## NbRu<sub>2</sub>Al [#225], at 4.5 GPa
DFT (r2SCAN) results
near-Fermi-level density of states (DOS, window half-width ≈ 0.2 eV): 0.044 states/eV per atom

## NbMoS4, sheet
PW91 results
near-Fermi-level density of states (DOS, window half-width ≈ 0.2 eV): 0.492 states/eV per atom

## Os [#194]
DFT (r2SCAN) results
near-Fermi-level density of states (DOS, window half-width ≈ 0.2 eV): 0.554 states/eV per atom
average v<sub>F</sub>: 8.329 10⁵ m/s

## ordered Hf<sub>0.75</sub>Zr<sub>0.25</sub>N [#12]
DFT-PBEsol results
near-Fermi-level density of states (DOS, window half-width ≈ 0.2 eV): 0.299 states/eV per atom

## Fe2Co4InSi [R-3m]
DFT-PBE results
remark: doubtful
near-Fermi-level density of states (DOS, window half-width ≈ 0.2 eV): 0.508 states/eV per atom
spin polarization near the Fermi level: -22.78 %

## VSnS<sub>3</sub>Se [#156]
DFT (r2SCAN) results
near-Fermi-level density of states (DOS, window half-width ≈ 0.2 eV): 0.247 states/eV per atom
spin polarization near the Fermi level: 87.20 %
maximum local spin moment: 1.337 μ_B

## CoAg [#166]
DFT-PBE results
near-Fermi-level density of states (DOS, window half-width ≈ 0.2 eV): 1.004 states/eV per atom
average v<sub>F</sub>: 3.517 10⁵ m/s
spin polarization near the Fermi level: -70.58 %
maximum local spin moment: 1.835 μ_B
E − E(Cmmm): -46.21 meV per atom

## WTaTe<sub>4</sub>, freestanding sheet
DFT-PBE results
near-Fermi-level density of states (DOS, window half-width ≈ 0.2 eV): 0.296 states/eV per atom

## TaMoS4 [P-6m2]
DFT (r2SCAN) results
near-Fermi-level density of states (DOS, window half-width ≈ 0.2 eV): 0.382 states/eV per atom

## SbB4As5 [R3m]
DFT (r2SCAN) results
near-Fermi-level density of states (DOS, window half-width ≈ 0.2 eV): 0.101 states/eV per atom

## AcH<sub>2</sub> [#225]
WC results
near-Fermi-level density of states (DOS, window half-width ≈ 0.2 eV): 0.308 states/eV per atom
average v<sub>F</sub>: 5.589 10⁵ m/s

## Pt<sub>3</sub>Pd<sub>3</sub>GeSi<sub>2</sub> [#189], +3.6% (0001) biaxial strain, out-of-plane dimension fixed
DFT (r2SCAN) results
near-Fermi-level density of states (DOS, window half-width ≈ 0.2 eV): 0.192 states/eV per atom
total energy per atom referenced to zero strain: 48.58 meV per atom
mean in-plane normal stress in the tension-positive convention: 13.00 GPa

## SrCaTa<sub>2</sub>O<sub>6</sub> [#123]
DFT-PBEsol results
near-Fermi-level density of states (DOS, window half-width ≈ 0.2 eV): 0.245 states/eV per atom

## NbWMo<sub>2</sub> [#10], ε<sub>biax</sub> = -1% in the (001) plane
WC results
near-Fermi-level density of states (DOS, window half-width ≈ 0.2 eV): 0.471 states/eV per atom
average v<sub>F</sub>: 7.259 10⁵ m/s

## ordered Ta<sub>0.5</sub>Nb<sub>0.5</sub>N [#164], +2.4% (0001) biaxial strain, out-of-plane dimension fixed
DFT-PBE results
near-Fermi-level density of states (DOS, window half-width ≈ 0.2 eV): 0.234 states/eV per atom
total energy per atom referenced to zero strain: 29.50 meV per atom
mean in-plane normal stress in the tension-positive convention: 17.49 GPa

## MnPTe<sub>3</sub>, freestanding sheet
rSCAN results
near-Fermi-level density of states (DOS, window half-width ≈ 0.2 eV): 0.776 states/eV per atom
spin polarization near the Fermi level: -23.58 %
maximum local spin moment: 2.894 μ_B

## CrB-type CaSi [Cmcm], -2% uniaxial strain along [010]
DFT (r2SCAN) results
near-Fermi-level density of states (DOS, window half-width ≈ 0.2 eV): 0.354 states/eV per atom
average v<sub>F</sub>: 3.836 10⁵ m/s

## LaZn<sub>2</sub> [#74], at 2 GPa
DFT-PBE results
near-Fermi-level density of states (DOS, window half-width ≈ 0.2 eV): 0.727 states/eV per atom

## Ba<sub>2</sub>TiNbO<sub>6</sub> [#225], at 8 GPa
DFT-PBEsol results
near-Fermi-level density of states (DOS, window half-width ≈ 0.2 eV): 0.201 states/eV per atom

## Mn<sub>2</sub>Co<sub>5</sub>Ni [#123]
DFT-PBEsol results
remark: doubtful
near-Fermi-level density of states (DOS, window half-width ≈ 0.2 eV): 1.375 states/eV per atom
spin polarization near the Fermi level: -26.26 %
maximum local spin moment: 1.596 μ_B

## Ga2AsSb [Cm]
DFT-PBE results
near-Fermi-level density of states (DOS, window half-width ≈ 0.2 eV): 0.336 states/eV per atom

## TiWO<sub>5</sub> [#38]
vdW-DF-C09 results
remark: doubtful
near-Fermi-level density of states (DOS, window half-width ≈ 0.2 eV): 0.094 states/eV per atom

## Ni [#225]
DFT-PBE results
near-Fermi-level density of states (DOS, window half-width ≈ 0.2 eV): 1.640 states/eV per atom
average v<sub>F</sub>: 2.873 10⁵ m/s
spin polarization near the Fermi level: -78.74 %
maximum local spin moment: 0.638 μ_B
observed: ordered moment = 0.62 μB (for Ni, neutron scattering)

## Cd<sub>3</sub>B<sub>2</sub>Pb<sub>3</sub>C<sub>2</sub> [#187], in the Cd<sub>3</sub>B<sub>2</sub>Ge<sub>3</sub>C<sub>2</sub> lattice
DFT (r2SCAN) results
near-Fermi-level density of states (DOS, window half-width ≈ 0.2 eV): 0.268 states/eV per atom